Computed values

β-Ag₂MoO₄ / hybrid DFT (HSE06) / calculated minimum direct band gap: 3.59 eV [measured: optical gap = 3.38 eV (the highest of five samples, the lowest being 3.30 eV, at an unstated temperature, by diffuse reflectance, on a powder)]